Calculated properties

Crystal	Space group	System	expt.	Method	Remark	Result
Al2AsSb	Pmc21, #26	neutral Al vacancy (VAl) (site 2 of 2), vs. pure elements, 64 atoms/cell	-	LDA	doubtful: it includes the strain energy of another functional's geometry	formation energy 3.3 eV
MgPdAuZn	F-43m	(110) surface, 6.6 Å film	-	rMS-RPBEl	-	computed band gap 0.0 eV
Fe3Si	P63/mmc	-	Fe3Si (Fm-3m): ordered moment 1.2 μB (for Fe)	vdW-DF-C09	-	density of states within about 0.2 eV of the Fermi level 1.142 states/eV per atom; spin polarisation near the Fermi level -3.15 %; largest spin moment on one atom 1.484 μB
NiTaO4	I41md	(110) surface, 11.6 Å film	-	HSE	-	magnetic moment 0.2 μB per atom
LaPd2GaGe	P4/nmm, #129	-	-	HSE	-	density of states within about 0.2 eV of the Fermi level 0.524 states/eV per atom
V2Sn2S5Se3	Pm, #6	-	-	r2SCAN+D3(BJ)	-	density of states within about 0.4 eV of the Fermi level 0.433 states/eV per atom; spin polarisation near the Fermi level 67.04 %; largest spin moment on one atom 1.303 μB
Ta2Nb5	C2/m, #12	Mo at the Nb position (MoNb) (next to 9 Nb and 5 Ta), 1/20 substitution	-	PET-MAD-S 1.6 (machine-learned potential)	-	substitution energy -0.2 eV
Sc5Ag4In(110) slab	P4/mmm, #123	d_slab = 4.8 Å	-	r2SCAN+SOC	-	computed band gap 0.0 eV
MgAgSn	F-43m, #216	-	-	MS-B86bl	-	density of states within about 0.2 eV of the Fermi level 0.351 states/eV per atom; mean Fermi velocity 10.08 10⁵ m/s
manganese aluminium boride MAB phase	-	-	ordered moment 0.71 μB (for Mn, 1.6 K, neutron powder diffraction)	MS-B86bl	-	density of states within about 0.4 eV of the Fermi level 0.433 states/eV per atom; spin polarisation near the Fermi level 0.47 %; largest spin moment on one atom 0.234 μB
TiIrCoAl	F-43m, #216	Cu at the Ir position (CuIr), 1/8 substitution	-	r²SCAN	-	lattice constant a 5.992 Å; mean distance from the doped site to its 8 nearest neighbours 2.595 Å; change in volume per atom 0.045 %
Ba4In2Te3Se5	P1, #1	-	-	GGA-PBEsol	doubtful: the cell and its end members may not have kept one structure	energy of mixing from Ba2InTe4 and Ba2InSe4 in the P21/m structure 12.34 meV/atom